tetragonal Co2NiGa (No. 123), two-up, two-down spin sequence / r2SCAN / theoretical bandgap energy: 0.0 eV
trigonal NaLiZnS2 (No. 156) / TPSSh / theoretical bandgap energy: 2.8 eV; vs lab value: NaLiZnS2 (alloy, P-3m1): band gap = 3.41 eV (UV-Vis transmission)
AuAg2Sn4 (C2/m), -1.5% biaxial strain in the (001) plane / GAM / theoretical bandgap energy: 0.0 eV
tetragonal Ti2FeCu9 (No. 123) / HSE06 (remark: doubtful: it relaxed to a cell whose proportions differ from the given one's by over 8%) / theoretical bandgap energy: 0.0 eV
PbHg3STe3 (Pmm2) / HSE12s / theoretical bandgap energy: 1.1 eV
trigonal CsLaPbF6 (No. 150), 40% unlike-species pairs, P3 ordering / HSE06 / theoretical bandgap energy: 6.3 eV
trigonal BaCa2MgSnSiO8 (No. 143) / r2SCAN / theoretical bandgap energy: 3.9 eV
Cd5Zn2STe6 (Cm) / PBEsol / theoretical bandgap energy: 0.6 eV
rhombohedral RhBO3 (No. 167) / LDA / theoretical bandgap energy: 1.2 eV
Cs2KYBr6 (Fm-3m), +1.2% biaxial strain in the (001) plane / AM05 / theoretical bandgap energy: 4.3 eV
Cu4AlGa2BS8 (C2), -1.5% biaxial strain in the (001) plane / r2SCAN / theoretical bandgap energy: 1.9 eV
orthorhombic Pb3SnS4 (No. 25), under uniaxial strain of +2.4% in the [010] direction, other dimensions fixed / rev-vdW-DF2 (remark: doubtful: the gap is so narrow that the bands may be crossed or inverted) / theoretical bandgap energy: 0.1 eV
hexagonal SrPdO3 (No. 194) / r2SCAN+rVV10 / theoretical bandgap energy: 1.6 eV
triclinic SnC2N2Se2 (No. 2), at 3 gigapascals / DSH / theoretical bandgap energy: 3.1 eV
cubic CO2 (No. 205) / r2SCAN+D4 / theoretical bandgap energy: 7.6 eV
triclinic Cu4ZnCdSi2S4Se4 (No. 1) / PBEsol / theoretical bandgap energy: 0.7 eV
tetragonal CuCo2Al3 (No. 139), shear strain of +4.5% between the [100] and [001] directions / HISS / theoretical bandgap energy: 0.0 eV
orthorhombic InGa2P2Sb (No. 44), +1.5% (010) biaxial strain / PBEsol / theoretical bandgap energy: 0.0 eV
monoclinic C4H10 (No. 14), at 3 gigapascals / HISS / theoretical bandgap energy: 9.8 eV
Y5ScIn2O2 (Amm2) / SOGGA / theoretical bandgap energy: 0.0 eV
Pb3CdSe4 (I4/mmm) / HSE12s / theoretical bandgap energy: 0.5 eV
orthorhombic Ag2GeS2Te (No. 36) / TPSSh / theoretical bandgap energy: 1.3 eV
rhombohedral HfTiFe3As2 (No. 160) / PBEsol / theoretical bandgap energy: 0.6 eV
monoclinic SrCd2F6 (No. 12) / vdW-DF3-opt1 / theoretical bandgap energy: 3.6 eV
titanite-type CaGe2O5 (No. 15), shear strain of +3.6% between the [100] and [010] directions / GLLB-SC / theoretical bandgap energy: 5.2 eV
monoclinic MnAu3Cd (No. 11) / r2SCAN / theoretical bandgap energy: 0.0 eV
cubic Ba2MgUO6 (No. 225), +3% (111) biaxial strain / HSE06 / theoretical bandgap energy: 3.9 eV
Ti3Ru2Pt (P4/mmm), on the lattice of Sc3Ru2Pt / PBEsol / theoretical bandgap energy: 0.0 eV
W2Mo2S5Te3 (P3m1), -2.4% uniaxial strain along [11-20], other dimensions held / HSE06+D3(BJ) / theoretical bandgap energy: 0.6 eV
cubic TaMo2 (No. 227) / r2SCAN / theoretical bandgap energy: 0.0 eV
tetragonal Mg2AgAlTe4 (No. 121), -0.5% (100) biaxial strain / GW (G0W0@HSE06) / theoretical bandgap energy: 3.2 eV
trigonal Cd2HgSe3 (No. 156), keeping the Cd2HgS3 lattice / LDA (remark: doubtful: the gap is so narrow that the bands may be crossed or inverted) / theoretical bandgap energy: 0.0 eV